Calculated properties

cubic lanthanum aluminate, +3% strain along [111], no Poisson relaxation / LDA / calculated bandgap energy: 3.38 eV; vs experimental value: unstrained LaAlO3 (perovskite): band gap 5.6 eV (d-state bandgap)
PtSn2 in Fm-3m, No. 225, constrained to the PtGa2 lattice / LDA / calculated bandgap energy: 0.00 eV
zinc blende cadmium selenide, uniaxial strain ε = -1.5% along [001] / vdW-DF-C09 / calculated bandgap energy: 0.55 eV; vs experimental value: unstrained CdSe (zincblende, F-43m): band gap 1.7 eV (300 K)
ordered SnHf0.5Zr0.5O3 in P4/mmm, No. 123, constrained to the Pb2HfZrO6 lattice / LAK / calculated bandgap energy: 2.32 eV
CaCdC2O6 in R-3, No. 148 / WC / calculated bandgap energy: 3.26 eV
Ga2AlPAs2 in I-4m2, No. 119 / GW (G0W0 from PBE) / calculated bandgap energy: 1.90 eV
lanthanum copper oxysulfide (LaCuOS) in P4/nmm, No. 129 / HSEsol / calculated bandgap energy: 2.80 eV; vs experimental value: band gap 3.1 eV
PtCd2Zn in P4/mmm, No. 123, uniaxial strain ε = -1% along [001] / LDA / calculated bandgap energy: 0.00 eV
PbSi5N8 in F-43m, No. 216 / HSE / calculated bandgap energy: 3.71 eV
thortveitite (scandium disilicate) / GW (G0W0 from PBE) / calculated bandgap energy: 7.18 eV
ZrGe2N4 in R3m, No. 160 / HSE06@PBE / calculated bandgap energy: 1.97 eV
BaS in P63/mmc, started as NiAs type / HSE / calculated bandgap energy: 3.24 eV; vs experimental value: BaS (rock salt, Fm-3m): band gap 3.8 eV
gallium phosphide (GaP) / GW (G0W0 from PBE) / calculated bandgap energy: 2.10 eV; vs experimental value: band gap 2.2 eV
ordered GeS0.5Se0.25Te0.25 in Pm, No. 6, uniaxial strain ε = -1% along [100] / r²SCAN / calculated bandgap energy: 0.69 eV
ZrTiO4 in C2/m, +1.5% biaxial strain in the (010) plane, other dimensions held / HSE03 / calculated bandgap energy: 4.73 eV; vs experimental value: unstrained ZrTiO4 (alloy, Pbcn): band gap 3.65 eV (diffuse reflectance at room temperature)
orthorhombic perovskite barium metaplumbate, uniaxial strain ε = +1% along [100] / HSE06@PBE (remark: doubtful: the k-points may have missed a band edge, or a crossing of bands) / calculated bandgap energy: 0.46 eV